## Al3InSc3N7 in I4mm
PET-OMat-S+D3(BJ) (machine-learned potential) results
remark: without LO-TO splitting
highest-frequency Γ mode without LO–TO splitting: 823 cm^-1

## NbGaS4 in P-6m2
PBE+D3(BJ) results
E_form: -0.7 eV atom⁻¹

## GaSbSe2Te in R3m
PET-OMAD-S+D3(BJ) (machine-learned potential) results
E_form: -0.3 eV atom⁻¹

## CdSiSeTe2, two-dimensional (2D) nanosheet, uniaxially strained in-plane by -1%, normal to a shortest lattice vector
DFT-PBE results
mean distance to the closest neighbouring atom: 2.770 Å
separation of the outermost nuclei along the surface normal: 6.876 Å
minimum first-shell distance around Cd: 2.917 Å
largest Cd–ligand distance in the first coordination shell: 2.925 Å
in-plane transverse strain: 0.629 %

## Ni2WHf in Pmmm
DFT-PBEsol results
density of states N(E) averaged over approximately E_F ± 0.2 eV: 0.959 states/eV per atom
average band velocity magnitude at E_F: 3.644 10⁵ m/s

## potassium tetrafluoroindate in I-4m2
HSE03 results
calculated band gap: 5.9 eV

## SnCuAg2 in P21/m
PET-OMat-S (machine-learned potential) results
volume per atom: 18 Å^3/atom

## NbTaSSe3 in P3m1
PBE+D3(BJ) results
remark: doubtful
density of states N(E) averaged over approximately E_F ± 0.4 eV: 0.677 states/eV per atom

## AlAgOSe in Pmm2
PBE+D3(BJ) results
lattice parameter a: 2.906 Å
lattice parameter b: 5.196 Å
unit-cell parameter c: 6.313 Å
density: 4.004 g/cm^3
mean distance to the closest neighbouring atom: 2.168 Å
minimum first-shell distance around Ag: 2.624 Å

## Al4CuRu in P4/mmm
DFT-PBE results
remark: doubtful: it includes the strain energy of another functional's geometry
E_form: -0.3 eV atom⁻¹

## selenium in P3121
DFT (LDA) results
shear modulus (VRH average): 25.56 GPa
modulus of elasticity (Hill average): 63.08 GPa
elastic constant C11: 53.12 GPa
elastic constant C12: 15.39 GPa
elastic constant C13: 36.94 GPa
expt.: shear modulus 6.46 GPa (gray), Young's modulus 23.4 GPa (hexagonal, isotropic average from single-crystal elastic constants, ultrasonics), C11 18.6 GPa (trigonal, single crystal, 298 K), C12 7.1 GPa (hexagonal, single crystal, 300 K), C13 26.2 GPa (hexagonal, single crystal, 300 K)

## YNaAsBr in P4/mmm, ε_biax = -2% in the (001) plane
DFT-PBEsol results
lattice parameter a: 3.963 Å
unit-cell parameter c: 6.015 Å
density: 4.688 g/cm^3
mean distance to the closest neighbouring atom: 2.802 Å
minimum first-shell distance around Na: 2.802 Å
largest Na–ligand distance in the first coordination shell: 3.008 Å

## NiFe2Co in Cmmm
DFT-PBE results
density: 8.403 g/cm^3
mean distance to the closest neighbouring atom: 2.511 Å
lattice parameter a: 5.104 Å
lattice parameter b: 7.012 Å
unit-cell parameter c: 2.532 Å
average nearest-neighbor distance at the 12-coordinate Fe site: 2.521 Å

## Ni2In3 in P-3m1, +1% biaxial strain in the (11-20) plane
MACE-MPA-0 (machine-learned potential) results
total energy per atom referenced to zero strain: 1.812 meV/atom
average in-plane normal stress (+ tensile, − compressive): 1.556 GPa

## α′-InAg3
SevenNet-l3i5 (machine-learned potential) results
remark: without LO-TO splitting
highest-frequency Γ mode without LO–TO splitting: 126 cm^-1

## ZrMo3S8 in Pmm2, +2.4% biaxial strain in the (010) plane, other dimensions held
PBE+D3(BJ) results
mean distance to the closest neighbouring atom: 2.440 Å
minimum first-shell distance around Zr: 2.509 Å
largest Zr–ligand distance in the first coordination shell: 2.583 Å

## YRu3SnSi in P-6m2, +3.6% biaxial strain in the (0001) plane
DFT-PBE results
spin polarisation near the Fermi level: -3.89 %
maximum local spin moment: 0.042 μB
average in-plane normal stress (+ tensile, − compressive): 6.135 GPa

## YLuCl6, sheet, +3% biaxial strain in its plane
DFT-PBEsol results
total energy per atom referenced to zero strain: 7.070 meV/atom
mean in-plane 2D stress (positive = tensile): 0.741 N/m

## Sn2Cr2O7 in I41/amd
DFT-r2SCAN results
maximum local spin moment: 3.040 μB

## Pt3TiSSe7 in Pm
DFT-PBE results
remark: doubtful
density of states N(E) averaged over approximately E_F ± 0.4 eV: 0.225 states/eV per atom

## AlGa2BAs4 in P3m1, -4.5% [1-100] uniaxial strain
DFT-PBEsol results
volume per atom: 20 Å^3/atom

## 3R-NbS2 in R3m
DFT-r2SCAN results
density of states N(E) averaged over approximately E_F ± 0.2 eV: 0.847 states/eV per atom
average band velocity magnitude at E_F: 2.451 10⁵ m/s

## Al6ZnHg in P4/mmm, biaxially strained by +2.4% in the (110) plane, cell otherwise fixed
DFT-r2SCAN results
remark: doubtful
total energy per atom referenced to zero strain: 10.98 meV/atom

## bct Sn in I4/mmm
DFT-r2SCAN results
lattice parameter a: 4.026 Å
unit-cell parameter c: 3.346 Å
density: 7.267 g/cm^3
mean distance to the closest neighbouring atom: 3.302 Å
expt.: a = 3.182, c = 5.831 Å (diffraction); Sn (white, I41/amd): density 7.304 g/cm³ (293.15 K)

## TiSi2O6 in C2, ε_biax = -1.6% in the (001) plane
rigid-ion Morse (force field) results
total energy per atom referenced to zero strain: 1.587 meV/atom
average in-plane normal stress (+ tensile, − compressive): -1.141 GPa

## Cd5STe4 in I4/mmm
DFT-r2SCAN results
density of states N(E) averaged over approximately E_F ± 0.2 eV: 0.244 states/eV per atom

## ZnHg2S3 in I-4m2
DFT-PBEsol results
elastic constant C44: 29.05 GPa
Poisson's ratio (Hill): 0.360
polycrystalline longitudinal sound velocity: 3.712 km/s
S-wave velocity of the polycrystalline material: 1.735 km/s
elastic-constant Debye temperature T_D: 203.8 K

## GaTaSi in P3212
PET-OMat-S (machine-learned potential) results
K_0: 148 GPa

## In2CdGeO6 in P-6m2
DFT-PBEsol results
density of states N(E) averaged over approximately E_F ± 0.2 eV: 0.076 states/eV per atom

## K2NiP2O7 in P21212
PBE+U results
volume per atom: 15 Å^3/atom

## AlInCu2O4 in P-3m1
GW (G₀W₀@PBE) results
calculated minimum direct band gap: 2.602 eV

## GeO in P4/nmm
r2SCAN+rVV10 results
volume per atom: 14 Å^3/atom